Simulation summary

| compound | space group | theory | volume [Å³ per atom] | lab value |
|---|---|---|---|---|
| NaZnSO4F | C2/c | hybrid DFT (HSE06) | 11.8 | - |
| LaB2C2 | P4/mbm, tetragonal | DFT (r2SCAN) | 11.6 | volume = 11.55 Å³/atom (diffraction) |
| In2ZnZrN4 | Pm, monoclinic | SCAN+rVV10 | 14.6 | - |
| WS2O | P6/mmm, hexagonal | DFT (r2SCAN) | 22.7 | - |
| Mg3Pt2In | P4/mmm, tetragonal | MACE-MPA-0 (machine-learned potential) | 18.2 | - |
| TaNbAsSb | Pmm2 | DFT (r2SCAN) | 19.4 | - |
| Sc2HfAlN | P4/mmm, tetragonal | DFT (LDA) | 16.1 | - |
| Rb4SnPbAs4 | I222, orthorhombic | r2SCAN+rVV10 | 36.8 | - |